Calculated properties

Task: estimate the DFT-PBEsol result for TaRh₂Ru (space group P4/mmm).
Answer: resistivity at 300 K 10.7 μΩ cm

Task: estimate the DFT-r2SCAN result for Ta₂PtAl₃ (space group R-3m).
Answer: resistivity at 300 K 18.5 μΩ cm

Q: What does DFT-PBEsol give for NbMo (space group Cmmm)?
A: The resistivity at 300 K is 4.7 μΩ cm.

Q: What does DFT-r2SCAN give for V₂CAl (space group R-3m) (at the lattice parameters of V₂CSn)?
A: The resistivity at 300 K is 63.1 μΩ cm.
Measurements on unstrained V2CAl (P63/mmc) find a resistivity of 80 μΩ cm (polycrystal, 295 K, four-probe).

Q: What does DFT-PBEsol give for CoGa₂ (space group P4/mmm) (-1% biaxial strain parallel to (110))?
A: The resistivity at 300 K is 9.3 μΩ cm.

Q: What does DFT-PBEsol give for Y₂Pt₃AuAl₂ (space group P3m1)?
A: The resistivity at 300 K is 20.5 μΩ cm.

Task: estimate the DFT-PBEsol result for CaLaS₂ (space group R-3m).
Answer: resistivity at 300 K 27.6 μΩ cm

Task: estimate the DFT-r2SCAN result for CoCuIn₃ (space group P3m1) (+1% biaxial strain parallel to (11-20)).
Answer: resistivity at 300 K 11.0 μΩ cm

Q: What does DFT-PBEsol give for Y₂Cu₂Zn (space group Immm) (at the lattice parameters of Y₂Pt₂Zn)?
A: The resistivity at 300 K is 51.6 μΩ cm.

Q: What does DFT-r2SCAN give for Ta₂WNb₂ (space group I4mm)?
A: The resistivity at 300 K is 14.6 μΩ cm.

Q: What does DFT-PBEsol give for Mo₂W₇ (space group P-3m1) (at the lattice parameters of Ti₂W₇)?
A: The resistivity at 300 K is 5.9 μΩ cm.

Task: estimate the DFT-PBEsol result for MgAl₂B₆ (space group P6/mmm).
Answer: resistivity at 300 K 2.7 μΩ cm

Task: estimate the DFT-PBEsol result for MgNi2Ga (space group P63/mmc).
Answer: resistivity at 300 K 10.0 μΩ cm

Q: What does DFT-PBEsol give for Ti₃In (space group I4/mmm)?
A: The resistivity at 300 K is 39.2 μΩ cm.

Q: What does DFT-PBEsol give for YTiB4 (space group P6/mmm)?
A: The resistivity at 300 K is 7.7 μΩ cm.

Task: estimate the DFT-PBEsol result for WCu₂Ag (space group P4/mmm).
Answer: resistivity at 300 K 10.9 μΩ cm